Computed values

formula  space group  case  functional  net spin moment [μB per atom]  expt.
intermetallic Fe₂Ni  I4/mmm  -  PW91  1.80  -
η-W₃Fe₃C  -  -  DFT-PBE  0.08  -
Sc₃Ni₂GeSi₂  Cmcm  -  DFT-PBE  0.00  -
chromium telluride Cr₅Te₈  C2/m  -  DFT-PBE  0.65  CrTe1.6 (alloy, C2/m): saturation moment per atom 0.9231 μB (saturation magnetization)
Fe2CoMn  P4/mmm  -  DFT-PBEsol  1.85  -
intermetallic FePtPdNi  Pmmm  +2.4% biaxial strain in the (010) plane  DFT-PBE  1.17  -
NiPt  P4/mmm  on the lattice of NiFe  RPBE  0.40  unstrained NiPt (disordered, Fm-3m): saturation moment per atom 0.25 μB (disordered, vibrating sample magnetometer)
barium ruthenium tantalum oxide Ba₂RuTaO₆  P4/mmm  -  DFT-PBE  0.10  -
titanium cobalt silicide Ti₂CoSi  F4̄3m  +1% biaxial strain in the (001) plane  DFT (r2SCAN)  0.75  -
zinc copper tin oxide ZnCu₂SnO₅  P3m1  -  rev-vdW-DF2  0.07  -
rutile-type FeF₂  -  -  r2SCAN0  0.00  FeF2 (amorphous): saturation moment per atom 1.3 μB (film, approximate; saturated at high field, below 21 K, magnetization)
RuCoPdNi  Pmmm  -  DFT (r2SCAN)  1.36  -